Calculated properties

As measured, unstrained RuAl (Pm-3m) has a volume of 13.39 Å³/atom (diffraction). DFT-PBE gives B2 RuAl (Pm-3m) (-1.2% uniaxial strain along [001]) an average volume per atom of 13.5 Å³ per atom.